SnZnO2 (space group Pm), 1.5 GPa by rev-vdW-DF2 -> a 4.380 Å, cell parameter along the b axis 3.303 Å, c lattice constant 5.191 Å, crystal density 5.223 g cm⁻³, average nearest-neighbour interatomic distance 1.958 Å, smallest first-neighbour distance of oxygen 1.910 Å
CaSnCl4 (space group P4/nmm), 2 GPa by rev-vdW-DF2 -> hole conductivity effective mass (directional harmonic mean) 1.354 m₀
ordered Ba0.5Sr0.5Hf0.5Ti0.5O3 (space group F-43m), 15 GPa by PBEsol -> a 7.888 Å, crystal density 7.407 g cm⁻³, average nearest-neighbour interatomic distance 2.103 Å, smallest first-neighbour distance of hafnium 2.027 Å, longest Hf–X distance (X = first-shell neighbor) 2.027 Å, ΔV/V0 -6.931 %
ordered MgCdPBr0.5Cl0.5 (space group C2), +1% strain applied along the [010] axis by PBE -> longest Cl–X distance (X = first-shell neighbor) 2.440 Å
Mn3Cu3ZnAl5 (space group P4mm), +0.8% strain applied along the [100] axis by PBEsol -> mean density of states in a window of roughly ±0.4 eV centred on EF 0.456 states/eV per atom, spin polarisation near the Fermi level -22.31 %, max. atomic spin moment ms 2.291 Bohr magnetons, energy relative to the unstrained structure 0.333 meV atom⁻¹, uniaxial stress (tension positive) 1.133 GPa
LiInCl4 (space group R-3m) by PBE (remark: without LO-TO splitting) -> ω_max(Γ) 316 cm⁻¹
ordered AlAs0.8Sb0.2 (space group I-4m2), +1% (001) biaxial strain by GFN1-xTB (tight binding) -> cell volume per atom 22.5 Å3/atom
CdCo2O3 (space group C2/m), +1% (001) biaxial strain by PBE -> mean density of states in a window of roughly ±0.4 eV centred on EF 0.608 states/eV per atom, max. atomic spin moment ms 2.360 Bohr magnetons, energy relative to the unstrained structure 1.202 meV atom⁻¹, average in-plane stress (σxx + σyy)/2 (tensile > 0) 2.232 GPa
MgCr2O4 (space group Fd-3m), -2.4% uniaxial strain along [111] by rigid-ion Morse (force field) (remark: not the ground state) -> cell volume per atom 10.4 Å3/atom [measured: unstrained MgCr2O4 (Fd-3m): volume 10.32 Å³/atom (293 K, diffraction)]
ordered In0.75Ga0.25Se0.75S0.25 (space group P3m1), +2% (0001) biaxial strain by PBE+D3(BJ) -> a 3.999 Å, c lattice constant 16.20 Å, crystal density 5.056 g cm⁻³, average nearest-neighbour interatomic distance 2.600 Å, smallest first-neighbour distance of sulfur 2.562 Å, longest S–X distance (X = first-shell neighbor) 2.562 Å
Mn2PtNi (space group P4/mmm) by RPBE (remark: not the ground state; doubtful: it relaxed to a cell whose proportions differ from the given one's by over 8%) -> mean density of states in a window of roughly ±0.2 eV centred on EF 0.427 states/eV per atom, average vF 5.643 10⁵ m/s, spin polarisation near the Fermi level -14.44 %, Hill-averaged shear modulus GH 63.51 GPa, aggregate Young's modulus Y (VRH) 166.4 GPa, second-order elastic constant C11 229.2 GPa
LaCoO3 (space group Imma), (010)-plane biaxial strain: -4.5%, cell clamped out of plane by r2SCAN -> max. atomic spin moment ms 0.073 Bohr magnetons
ordered Si0.5Ge0.5 (space group Imm2) by PET-OMAD-S (machine-learned potential) -> cell volume per atom 21.2 Å3/atom
SnMgO2, atomically thin sheet, +2% in-plane biaxial strain by r2SCAN -> IP 5.40 eV
CuS (space group P42/mmc) by PBEsol -> lowest q = 0 optical phonon frequency ν_opt (minus sign if imaginary) 124.3 cm⁻¹
GeSi5 (space group P2/m) by HSE06 -> calculated direct gap Eg,dir 1.281 eV
PbCdSeTe (space group R3m), +1.6% [0001] uniaxial strain, lateral dimensions fixed by PBEsol -> energy relative to the unstrained structure 1.642 meV atom⁻¹, uniaxial stress (tension positive) 1.182 GPa
Zn2As2O7 (space group C2/m), -1% (010) biaxial strain by PBEsol -> cell volume per atom 11.8 Å3/atom [measured: unstrained Zn2As2O7 (C2/c): volume 12.13 Å³/atom (240 K, diffraction)]
LaZnPO (space group P4/nmm) by PW91 -> cell volume per atom 18.4 Å3/atom
TaSnSi8C10 (space group R3m) by PBE (remark: doubtful: it includes the strain energy of another functional's geometry) -> formation enthalpy -0.02 eV atom⁻¹
MgSc2C2 (space group P-6m2), (0001)-plane biaxial strain: +1%, cell clamped out of plane by HSE06 -> calculated direct gap Eg,dir 0.738 eV
α-CsCl (space group Pm-3m), +1.5% biaxial strain in the (001) plane, other dimensions held by PBE0 -> calculated energy gap 6.91 eV [measured: unstrained CsCl (Pm-3m): band gap 8.4 eV (approximate, exciton absorption not clearly separated, optical absorption)]
CSi4 (space group R3m) by PBEsol -> crystal density 2.636 g cm⁻³, average nearest-neighbour interatomic distance 2.080 Å, a 3.480 Å, c lattice constant 44.82 Å, average distance from the C site to its 4 nearest neighbors 2.037 Å
NiAl3 (space group I4/mmm) by MACE-MPA-0 (machine-learned potential) (remark: without LO-TO splitting) -> ω_max(Γ) 356 cm⁻¹